Experiment gives GeCrTe3 (R-3) an ordered moment of 3 μB (layered van der Waals crystal, ferromagnetic, single crystal, for Cr, 10 K, magnetization). According to HSE06, GeCrTe3 (space group R-3) has a maximum local spin moment of 3.448 μB.
According to HSE06, rhombohedral SnNiF$_6$ (space group R$\bar{3}$, No. 148) (at 10 GPa) has a maximum local spin moment of 1.797 μB.
According to PBEsol+SOC, monoclinic Sn$_2$CoI$_6$ (space group C2/m, No. 12) (at the lattice parameters of CoPb$_2$I$_6$) has a maximum local spin moment of 2.261 μB and a largest absolute orbital contribution to an atom's magnetic moment of 0.305 μB.
According to PBEsol+SOC, Ba2CuNiO4 (space group C2/m) (-2% biaxial strain in the (001) plane) has a maximum local spin moment of 0.463 μB and a largest absolute orbital contribution to an atom's magnetic moment of 0.017 μB.